Calculated properties

When Ta3P (P42/n) is measured, the volume is 16.15 Å³/atom (diffraction). According to r²SCAN, Ta3P [P42/n] has a cell volume per atom of 16.2 Å^3/atom.

According to r2SCAN+rVV10, bismuth(I) chloride [C2/m] has an energy offset between the first and second valence bands of 0.17 eV.

According to r2SCAN+rVV10, Al2SbAs [I-42d] has an abs(CQ) for Sb of 15.3 MHz, a highest Sb NQR frequency of 4.59 MHz, an electric field gradient (EFG) Vzz at arsenic nuclei of 1.06 ×10²¹ V/m², an asymmetry parameter of the electric field gradient at As of 0.00, an abs(CQ) for As of 7.94 MHz and a highest As NQR frequency of 3.97 MHz.

At the r2SCAN+rVV10 level, Sn3Sb4 [R-3m] shows a ρ × λ (worst axis) of 25.1 ×10⁻¹⁶ Ω m².